Calculated properties

DFT (r2SCAN) predicts that KCuO (I4/mmm) (+1.5% biaxial strain in the (001) plane) has a volume per atom of 20.0 Å³/atom. In experiments on unstrained KCuO (I4/mmm), the volume is 19.82 Å³/atom (diffraction).
r2SCAN+D3(BJ) gives B2PAs (P-4m2) (at 8 GPa) a volume per atom of 11.9 Å³/atom.
MACE-MPA-0 (machine-learned potential) gives cubic GeTe (Fm-3m) a volume per atom of 27.1 Å³/atom. Measurements on it find a volume of 27.27 Å³/atom (diffraction).
DFT-PBEsol gives CaCdZnS3 (Cm) a volume per atom of 24.3 Å³/atom.
MS0 gives KLi₂VO₄ (I-42m) (at 2.5 GPa) a volume per atom of 12.0 Å³/atom.
DFT-PBEsol predicts that SnGe₅N₈ (F-43m) (+0.8% biaxial strain in the (001) plane) has a volume per atom of 10.6 Å³/atom.
hybrid DFT (HSE06) predicts that Pt3Ag (P4/mmm) has a volume per atom of 15.7 Å³/atom. Experimentally, Pt3Ag (Pm-3m) has a volume of 14.83 Å³/atom (diffraction).
OFR2 gives CaSe₂ (C2/c) a volume per atom of 25.0 Å³/atom.
DFT-PBEsol predicts that PdCu₂Ga (P4/mmm) has a volume per atom of 12.8 Å³/atom.
DFT (r2SCAN) predicts that Ge₄SeTe₃ (Cmmm) has a volume per atom of 25.5 Å³/atom.
DFT-PBEsol predicts that Hf₂SSeTe₂ (Imm2) has a volume per atom of 27.4 Å³/atom.
BEEF-vdW gives inverse Heusler Mn2RuSn (F-43m) (-1.5% biaxial strain in the (111) plane) a volume per atom of 15.4 Å³/atom.
PET-OMat-S (machine-learned potential) predicts that Ga₃AlN₄ (R3m) has a volume per atom of 11.5 Å³/atom.
MACE-MPA-0+D3(BJ) (machine-learned potential) predicts that Sc₂InGaO₆ (P-3m1) (at 3 GPa) has a volume per atom of 12.1 Å³/atom.
r2SCAN+D3(BJ) gives GaBiS (C2/m) a volume per atom of 27.1 Å³/atom.
DFT-PBEsol predicts that RbNa₂SbO₄ (I-42m) (+3% biaxial strain in the (001) plane) has a volume per atom of 17.5 Å³/atom.
DFT (r2SCAN) gives MgCuAl (Imma) a volume per atom of 15.6 Å³/atom.
rVV10 predicts that Pd₅SnSe₂ (I4/mmm) (-3% biaxial strain in the (001) plane) has a volume per atom of 18.5 Å³/atom.
DFT-PBEsol predicts that MgAu₂Sn (P4/mmm) has a volume per atom of 19.0 Å³/atom.
PET-OMat-S (machine-learned potential) predicts that Co₃Ni (Pm-3m) (at 1.5 GPa) has a volume per atom of 10.7 Å³/atom.
DFT (r2SCAN) gives CuInTe2 (I-42d) (-3% uniaxial strain along [100]) a volume per atom of 30.1 Å³/atom. In the lab, unstrained CuInTe2 (I-42d) shows a volume of 29.33 Å³/atom (diffraction).
SCAN+rVV10 predicts that InAlPAs (R3m) has a volume per atom of 24.0 Å³/atom.
DFT (r2SCAN) predicts that TeO2 (C2) (-1.5% biaxial strain in the (100) plane) has a volume per atom of 15.7 Å³/atom. In the lab, unstrained TeO2 (P41212) shows a volume of 14.70 Å³/atom (diffraction).
PET-OMAD-S (machine-learned potential) predicts that In₂BP₃ (I-4m2) (+1.5% uniaxial strain along [001]) has a volume per atom of 20.1 Å³/atom.
DFT (r2SCAN) predicts that LaPdZnGa₂ (F222) has a volume per atom of 19.6 Å³/atom.
B3LYP gives CuSbSiTe₄ (I-4) a volume per atom of 36.0 Å³/atom.
DFT (LDA) predicts that Sc₂Se₃ (Immm) (+0.5% uniaxial strain along [010]) has a volume per atom of 23.0 Å³/atom.
MACE-MPA-0 (machine-learned potential) predicts that cubic Cu₃N (+0.8% biaxial strain in the (110) plane) has a volume per atom of 14.0 Å³/atom. In the lab, unstrained Cu3N (Pm-3m) shows a volume of 13.87 Å³/atom (diffraction).
DFT (r2SCAN) gives GaAl₂BAs₄ (P3m1) a volume per atom of 20.6 Å³/atom.
LDA+U predicts that ScNi₂Si₂ (I4/mmm) has a volume per atom of 13.2 Å³/atom.
DFT (r2SCAN) gives SrS2 (C2/c) a volume per atom of 25.7 Å³/atom.
MS2 gives α-NaFeO2-type SrHfN₂ (R-3m) a volume per atom of 14.1 Å³/atom.